First-principles data

Cu3Au-type InPt$_3$ / r2SCAN (remark: doubtful) / density of states N(E) averaged over approximately E$_F$ ± 0.2 eV 0.730 states/eV per atom
Hg$_2$Cd$_4$S$_3$Se$_3$ (P3m1) / PBEsol0 / calculated E$_g$ 1.46 eV
RuMoWTa (F$\bar{4}$3m), +2% biaxial strain in the (001) plane / PBE / calculated E$_g$ 0.00 eV
PdBa$_4$O$_6$ (R$\bar{3}$c), +2.4% biaxial strain in the (10-10) plane / MACE-MPA-0 (machine-learned potential) / elastic strain energy 7.498 meV atom⁻¹ / half-trace of the in-plane stress tensor (compression negative) 2.595 GPa
Pd$_2$PtTiSi$_4$ (Pm) / PET-OMAD-S (machine-learned potential) / average volume per atom 14.8 Å³ per atom
HgMoCs$_2$F$_6$ (Fm$\bar{3}$m) / PBE / average volume per atom 25.2 Å³ per atom
SnGeN$_2$ (Ima2), -2.25% biaxial strain in the (001) plane / r2SCAN / a-axis length 5.536 Å / lattice parameter b 7.562 Å / c 5.142 Å / mass density 6.769 g/cm³ / mean nearest-neighbour (NN) spacing 1.946 Å / shortest Ge–X distance (X in the first shell) 1.831 Å
Ta3Nb4TiC4 (P3m1) / MACE-MPA-0 (machine-learned potential) / ΔE$_f$ -0.58 eV atom⁻¹
Au$_4$N$_3$Br$_2$Cl (C2), +3% uniaxial strain along [100] / r2SCAN / a-axis length 11.80 Å / lattice parameter b 5.100 Å / c 8.352 Å / mass density 8.497 g/cm³ / distance from nitrogen to the furthest atom in its first coordination sphere 2.076 Å / average transverse strain -0.977 %
AlPS$_2$Te$_2$ (C2) / PET-OMAD-S+D3(BJ) (machine-learned potential) / average volume per atom 26.2 Å³ per atom
InScY$_2$N$_4$ (C2/m), -1.2% uniaxial strain along [001] / PBEsol / average volume per atom 13.0 Å³ per atom
InGaBAs3 (P3m1) / PBE / average volume per atom 22.3 Å³ per atom
NiNaKF$_4$ (Fmm2) / r2SCAN / average volume per atom 13.8 Å³ per atom
AgFeS2O8 (C2/m) / PET-OMat-S (machine-learned potential) / average volume per atom 14.1 Å³ per atom
SnGa$_2$Co$_6$Mn$_3$ (P$\bar{3}$m1), -1.2% uniaxial strain along [0001] / PBEsol (remark: doubtful: the average over energy may be far from the value at the Fermi level itself, and can even change the other way) / spin polarization near E$_F$ 56.69 %
CrNb$_2$Se$_4$ (C2/m) / PBEsol (remark: doubtful) / average volume per atom 17.9 Å³ per atom [measured: volume 19.17 Å³/atom (diffraction)]
BaCu2S2 (I4/mmm) / r2SCAN / average volume per atom 19.1 Å³ per atom [measured: BaCu2S2 (Pnma): volume 19.67 Å³/atom (diffraction)]
CaPbZrTiO6 (Pm), +3% biaxial strain in the (010) plane / PBE (remark: doubtful) / CBM effective mass 1.12 m_0
PbB$_2$CGe (Ima2), at 12 GPa / PBE / density of states N(E) averaged over approximately E$_F$ ± 0.2 eV 0.149 states/eV per atom
GaS (Fm$\bar{3}$m) / PBE+D3(BJ) / calculated E$_g$ 0.00 eV [measured: GaS (P63/mmc): band gap 2.55 eV (derivative of transmittance and reflectance spectra)]
Sc$_2$Se$_2$Te (R3m) / PBE+D3(BJ) / bulk elastic modulus 38 GPa
NaInClBr (Amm2) / PET-OMAD-S (machine-learned potential) (remark: doubtful: it includes the strain energy of another functional's geometry) / ΔE$_f$ -1.18 eV atom⁻¹
GaFe$_3$Zr$_2$ (P6$_3$/mmc), +2.4% biaxial strain in the (10-10) plane / r2SCAN / magnetic moment 0.69 μB per atom
CsCl (Pm-3m), -1.5% biaxial strain in the (110) plane / LDA / mass density 4.539 g/cm³ / mean nearest-neighbour (NN) spacing 3.391 Å / shortest Cs–X distance (X in the first shell) 3.391 Å / distance from cesium to the furthest atom in its first coordination sphere 3.450 Å / (110) out-of-plane strain 1.062 % [measured: unstrained CsCl (CsCl type, Pm-3m): density 3.99 g/cm³ (293 K, X-ray density)]